{"compound": "Co", "space_group": "Im-3m", "method": "EAM (force field)", "mean atomic volume [Å3/atom]": 11.2, "experiment": "Co (Fm-3m): volume = 11.17 Å³/atom (diffraction)"}
{"compound": "β-Sn", "method": "revTPSS", "mean atomic volume [Å3/atom]": 26.7, "experiment": "volume = 27.06 Å³/atom (298 K, diffraction)"}
{"compound": "trigonal WMo2O8", "space_group": "#164", "system": "+2% biaxial strain in the (001) plane", "method": "rev-vdW-DF2", "mean atomic volume [Å3/atom]": 15.5}
{"compound": "rhombohedral ordered Rb0.5K0.5ClF6", "space_group": "#148", "method": "r2SCAN", "mean atomic volume [Å3/atom]": 14.4}
{"compound": "triclinic C14H12F12I2N2", "space_group": "#2", "method": "rVV10", "mean atomic volume [Å3/atom]": 11.5, "experiment": "volume = 12.08 Å³/atom (90 K, diffraction)"}
{"compound": "Ca2Ti2SnO8", "space_group": "C2/m", "system": "+3% uniaxial strain along [001]", "method": "r2SCAN", "mean atomic volume [Å3/atom]": 13.0}
{"compound": "tetragonal ordered W0.75Mo0.25O3", "space_group": "#107", "system": "+2.4% uniaxial strain along [100]", "method": "r2SCAN", "mean atomic volume [Å3/atom]": 14.2}
{"compound": "rhombohedral MnAl2TiO6", "space_group": "#146", "method": "PBEsol", "remark": "not the ground state", "mean atomic volume [Å3/atom]": 9.4}
{"compound": "tetragonal PbO2", "space_group": "#141", "system": "+3% biaxial strain in the (100) plane", "method": "optPBE-vdW", "mean atomic volume [Å3/atom]": 17.5, "experiment": "unstrained PbO2 (P42/mnm): volume = 13.87 Å³/atom (diffraction)"}
{"compound": "Sr6As3P", "space_group": "Cm", "method": "PBEsol", "mean atomic volume [Å3/atom]": 31.2}
{"compound": "monoclinic PdCu3Au", "space_group": "#8", "method": "PET-OMat-S (machine-learned potential)", "mean atomic volume [Å3/atom]": 13.8}
{"compound": "Au5Zn4Ge", "space_group": "P4/mmm", "system": "at 8 GPa", "method": "r2SCAN", "mean atomic volume [Å3/atom]": 15.3}